First-principles data

| Crystal | Space group | experiment | Theory | Atomic volume [Å3/atom] |
|---|---|---|---|---|
| gamma-Mo$_{4}$YbK$_{5}$O$_{16}$ | - | volume 16.53 Å³/atom (diffraction) | r²SCAN | 16.6 |
| C11H15N5O6 | P21 | - | r²SCAN+rVV10 | 8.6 |
| tetragonal InBa$_{4}$P$_{4}$ | P4$_{2}$/nmc, No. 137 | - | r²SCAN+rVV10 | 32.8 |
| TlNb(AsO4)2 | P-3m1 | - | r²SCAN | 17.0 |
| ZrCuZn | P-6m2 | - | r²SCAN | 15.8 |
| orthorhombic Sn$_{2}$AgBa | Cmcm, No. 63 | - | r²SCAN | 29.9 |
| monoclinic NpRbCl$_{5}$ | C2/c, No. 15 | - | r²SCAN+rVV10 | 30.7 |
| Hf3Rh2PdGaAl2 | Amm2 | - | r²SCAN | 16.8 |
| monoclinic Ba$_{6}$AsS$_{2}$Br$_{3}$ | C2/m, No. 12 | - | r²SCAN+rVV10 | 34.9 |
| monoclinic PtPd$_{2}$V | P2$_{1}$/m, No. 11 | - | r²SCAN | 14.8 |
| rhombohedral Pt$_{3}$B$_{2}$ | R$\bar{3}$c, No. 167 | - | r²SCAN | 12.3 |
| BaPd4Al8 | I4/mmm | - | r²SCAN | 17.0 |